With HISS, we obtain for orthorhombic Ga<sub>2</sub>MnReSi<sub>2</sub> in Imma a V/N of 12.8 Å³/atom.
Calculations on kesterite Ag<sub>2</sub>SnTe<sub>4</sub>Zn with DFT-HSE06 yield a V/N of 32.4 Å³/atom.
With DFT-r2SCAN, we obtain for orthorhombic Ca<sub>2</sub>Ga<sub>3</sub> in Immm a V/N of 22.9 Å³/atom.
Calculations on tetragonal BCLa<sub>4</sub>Pd<sub>2</sub>Zn<sub>2</sub> in I4/mmm with TM yield a V/N of 22.6 Å³/atom.
Calculations on tetragonal AuCuNi<sub>2</sub> in P4/mmm with DFT-HSE06 (remark: doubtful) yield a V/N of 13.5 Å³/atom.
Calculations on orthorhombic PtS<sub>2</sub>Se<sub>2</sub>Sn in Imm2 with DFT-r2SCAN yield a V/N of 23.9 Å³/atom.
Calculations on SnCdS2 in C2 with optB88-vdW yield a V/N of 25.9 Å³/atom.
Calculations on monoclinic ordered WTe<sub>1.25</sub>Se<sub>0.75</sub> in Cm with rVV10 yield a V/N of 24.7 Å³/atom.
In experiments on Bi2S3 (Pnma), the volume is 25.35 Å³/atom (diffraction). With rVV10, we obtain for bismuthinite (Bi2S3) in Pnma a V/N of 26.0 Å³/atom.
With vdW-DF-C09, we obtain for cubic Pt<sub>3</sub>Rh in Pm-3m (pressure: 2 GPa) a V/N of 14.7 Å³/atom.
With DFT (LDA), we obtain for In4P2AsSb in P3m1 a V/N of 27.7 Å³/atom.
Calculations on orthorhombic F<sub>7</sub>HMgSrZn<sub>2</sub> in Amm2 with DFT-r2SCAN yield a V/N of 12.8 Å³/atom.
With DFT-r2SCAN, we obtain for monoclinic BiInSe<sub>4</sub> in P2/c a V/N of 30.8 Å³/atom.
With r2SCAN+SOC, we obtain for cubic CuPRu in F-43m a V/N of 13.4 Å³/atom.
With DFT-r2SCAN, we obtain for trigonal ordered GaAs<sub>0.5</sub>Sb<sub>0.5</sub> in P3m1 a V/N of 25.8 Å³/atom.
As measured, O2Ti (I41/amd) has a volume of 11.36 Å³/atom (diffraction). With DFT-r2SCAN, we obtain for anatase O<sub>2</sub>Ti a V/N of 11.5 Å³/atom.
In experiments on CaGa2S4 (P21/c), the volume is 22.55 Å³/atom (270 K, diffraction). With DFT-r2SCAN, we obtain for orthorhombic CaGa<sub>2</sub>S<sub>4</sub> in Cccm a V/N of 22.2 Å³/atom.
Calculations on tetragonal Br<sub>2</sub>Li<sub>4</sub>O in I4/mmm (uniaxially strained by +2.25% along [110]) with PBEsol+D3 yield a V/N of 14.6 Å³/atom.
In experiments on unstrained Rh3Ta (Pm-3m), the volume is 14.38 Å³/atom (diffraction). Calculations on L12 Rh<sub>3</sub>Ta in Pm-3m (uniaxially strained by -1.2% along [001]) with DFT-HSE06 yield a V/N of 14.2 Å³/atom.
With HSEsol, we obtain for InAl3Sb2As2 in R3m a V/N of 26.8 Å³/atom.
With DFT-PBEsol, we obtain for tetragonal ordered PbSe<sub>0.25</sub>Te<sub>0.75</sub> in P4/mmm ((110) biaxial strain, ε = +1.5%) a V/N of 33.2 Å³/atom.
Calculations on tetragonal CaRh<sub>3</sub>Sc<sub>2</sub> in P4/mmm with DFT-HSE06 yield a V/N of 17.5 Å³/atom.
Calculations on cubic BaF<sub>6</sub>Ti in Fm-3m with DFT-HSE06 yield a V/N of 22.2 Å³/atom.
Calculations on monoclinic ordered AlP<sub>0.25</sub>As<sub>0.75</sub> in Pm with PBEsol+D3 yield a V/N of 22.3 Å³/atom.
With optB88-vdW, we obtain for rhombohedral LaNaNbO<sub>6</sub>Sc in R3 a V/N of 13.7 Å³/atom.
Calculations on hexagonal Al<sub>2</sub>Mn in P6/mmm with DFT-HSE06 (remark: not the ground state) yield a V/N of 16.6 Å³/atom.
Calculations on tetragonal CaGaRh<sub>2</sub>Si in I4mm with AM05 yield a V/N of 17.1 Å³/atom.
With SevenNet-0 (machine-learned potential), we obtain for cubic F<sub>6</sub>GeSr in Fm-3m ((111) biaxial strain, ε = -1.2%) a V/N of 18.9 Å³/atom.
With DFT-HSE06, we obtain for Au2ZnGeTe4 in I-42m a V/N of 30.1 Å³/atom.
With r2SCAN+D3(BJ), we obtain for tetragonal AsCa<sub>4</sub>ClSe<sub>2</sub> in I4/mmm a V/N of 25.6 Å³/atom.
In experiments on Te (P3221), the volume is 33.77 Å³/atom (diffraction). With DFT-r2SCAN, we obtain for cubic Te in Pm-3m (remark: doubtful: two programs disagree under PBEsol) a V/N of 32.4 Å³/atom.
With PBEsol+D3(BJ), we obtain for SiCl4 in I-43m a V/N of 30.6 Å³/atom.